DFT results

We ran hybrid DFT (HSE06) on CuPuOS [No. 129] and found that its theoretical band gap is 1.4 eV.

When Al5O6(AsO4) [No. 31] is calculated with G0W0 with spin-orbit coupling, the theoretical band gap is 7.4 eV.

We ran hybrid DFT (HSE06) on La2LuAlSi2O10 [No. 2] and found that its theoretical band gap is 6.6 eV.

When Mg4Zn2As2Te3 [No. 194] is calculated with G0W0 with spin-orbit coupling, the theoretical band gap is 1.5 eV.

When ordered Mg2.5Zn1.5Ta2O9 [No. 143] is calculated with DFT (r2SCAN), the theoretical band gap is 4.2 eV.

When ordered Mg0.75Hg0.25Te [No. 121] is calculated with hybrid DFT (HSE06), the theoretical band gap is 2.3 eV.

We ran DFT (r2SCAN) on Sc2Bi2N [No. 164] and found that its theoretical band gap is 0.0 eV.

When rhombohedral YOCl is calculated with HSEsol, the theoretical band gap is 5.8 eV.

We ran DFT (r2SCAN) on KNbO3 [P4mm] and found that its theoretical band gap is 2.0 eV.

We ran DFT (r2SCAN) on NbVC [No. 156] and found that its theoretical band gap is 0.0 eV.

We ran hybrid DFT (HSE06) on BiHf16Ti5O44 [No. 1] and found that its theoretical band gap is 2.2 eV.

Measurements on Mg0.25Zn0.75O (alloy, P63mc) find a band gap of 3.83 eV (film, optical absorption). We ran hybrid DFT (HSE06) on ordered Mg0.25Zn0.75O [No. 8] and found that its theoretical band gap is 3.1 eV.

When NaWO2N [P212121] is calculated with HSE06+D3, the theoretical band gap is 1.9 eV.

When Ca6Te2O13 [No. 1] is calculated with hybrid DFT (HSE06), the theoretical band gap is 4.5 eV.

When Li7MgCd4AlGe3O16 [No. 1] is calculated with HSEsol, the theoretical band gap is 3.6 eV.

Experimentally, AgGaS2 (I-42d) has a band gap of 2.56 eV. When chalcopyrite AgGaS2 [No. 122] is calculated with r2SCAN+rVV10, the theoretical band gap is 1.6 eV.